First-principles data

Within MACE-MPA-0 (machine-learned potential), CrCuS2 [R3m] ((0001) biaxial strain, ε = +1%) is found to have an atomic volume of 16.9 Å^3/atom. Experimentally, unstrained CrCuS2 (R3m) has a volume of 16.35 Å³/atom (diffraction).
Within revTPSS, B2 IrAl [Pm-3m] (at 3 GPa) is found to have an atomic volume of 13.2 Å^3/atom.
cubic double perovskite ReCrSr2O6 was studied in MACE-MPA-0 (machine-learned potential), where its atomic volume equals 12.4 Å^3/atom.
Within DFT-PBE, Ru7Nb5TaTi [Amm2] is found to have an atomic volume of 15.8 Å^3/atom.
Within PBE+U, CaCoP2O7 [P-1] is found to have an atomic volume of 12.3 Å^3/atom. In experiments on CaCoP2O7 (P-1), the volume is 11.65 Å³/atom (diffraction).
Within PET-OMAD-S (machine-learned potential), SrBaSi4 [I-4m2] ((001) biaxial strain, ε = +1.5%) is found to have an atomic volume of 24.0 Å^3/atom.
HfSiO4 [Cmmm] was studied in SCAN, where its atomic volume equals 10.0 Å^3/atom. As measured, HfSiO4 (I41/amd) has a volume of 10.73 Å³/atom (diffraction).
Within PET-OMat-S (machine-learned potential), NiPtGeSi [P21] (under uniaxial strain of -1.5% in the [100] direction) is found to have an atomic volume of 14.4 Å^3/atom.